Simulation summary

formula  space group  functional  volume [Å³/atom]  experiment
HfNi3  Pmmn  DFT (PBEsol)  12.6  -
In2CaSr2As4  No. 12  hybrid DFT (HSE06)  29.6  -
Al4Ag5  No. 139  EAM (force field)  16.7  -
Pb2Sn2GeSTe4  No. 44  DFT (PBEsol)  30.2  -
Mg2ZnCdS3Se  Amm2  DFT (PBEsol)  23.0  -
Pt2La5  No. 15  DFT (PBEsol)  29.8  -
Rb4Au2O  C2/m  r2SCAN+D3(BJ)  31.8  -
Co2Ti3ZrGe2  No. 6  PET-OMat-S (machine-learned potential)  15.7  -
Ga2AlCuNiIr  No. 107  DFT (PBEsol)  12.8  -
Ga2AgPd6  No. 69  SCAN+rVV10  14.7  -
Bi4MoWO12  C2  DFT (PBEsol)  13.7  -
Mg4Pd2Ag3  P-3m1  EAM (force field)  18.7  -
strontium orthogermanate  No. 14  hybrid DFT (HSE06)  15.0  -
ZnMg2CdS4  No. 5  PET-OMAD-S (machine-learned potential)  22.2  -
Cd5Pd4  No. 139  MACE-MPA-0 (machine-learned potential)  18.1  -
rubidium hexachlorozirconate  No. 87  r2SCAN50  29.2  Rb2ZrCl6 (Fm-3m): volume = 29.29 Å³/atom (diffraction)